When Co2Rh4ZnGa in R-3m is calculated with DFT-PBE, the average volume per atom is 13 Å3/atom.
We ran DFT-r2SCAN on Ag5Pb2O6 in P-3m1, #164 and found that its average volume per atom is 18 Å3/atom. When Ag5Pb2O6 (P-31m) is measured, the volume is 15.03 Å³/atom (diffraction).
We ran DFT-r2SCAN on Na2InNbO2 in P-6m2, #187 and found that its average volume per atom is 15 Å3/atom.
We ran DFT-r2SCAN on Cs2ThU3O12 in R-3m and found that its average volume per atom is 20 Å3/atom.
When BaCo3O6 in R-3 is calculated with r2SCAN+U, the average volume per atom is 13 Å3/atom.
We ran DFT-PBE on MnS3 in C2/m and found that its average volume per atom is 17 Å3/atom.
We ran DFT-r2SCAN on TaWC2 in P63/mmc and found that its average volume per atom is 11 Å3/atom.
We ran DFT-r2SCAN on Ca4Cu3Zn2P5 in P63/mmc, #194 and found that its average volume per atom is 19 Å3/atom. When Ca4Cu3Zn2P5 (P63/mmc) is measured, the volume is 18.72 Å³/atom (diffraction).
We ran r2SCAN+U on manganese difluoride in P-31m, #162 and found that its average volume per atom is 13 Å3/atom. In the lab, MnF2 (P42/mnm) shows a volume of 13.11 Å³/atom (diffraction).
We ran DFT-PBE on K2SrSmH6 in P4/nmm and found that its average volume per atom is 17 Å3/atom.
When CaLaCuO4 in I4mm, #107 is calculated with DFT-r2SCAN, the average volume per atom is 12 Å3/atom.
We ran DFT-r2SCAN on hafnium trisulphide in P21/m, #11 and found that its average volume per atom is 21 Å3/atom.
When CdThSnBr8 in I-4, #82 is calculated with optB86b-vdW, the average volume per atom is 32 Å3/atom.
We ran DFT-r2SCAN on K4Ag2Te3 in Cmcm and found that its average volume per atom is 42 Å3/atom.
We ran r2SCAN+rVV10 on RaBaFe2O5 in C2, #5 and found that its average volume per atom is 16 Å3/atom.
When KMgInSb2 in Pnma, #62 is calculated with r2SCAN+rVV10, the average volume per atom is 32 Å3/atom.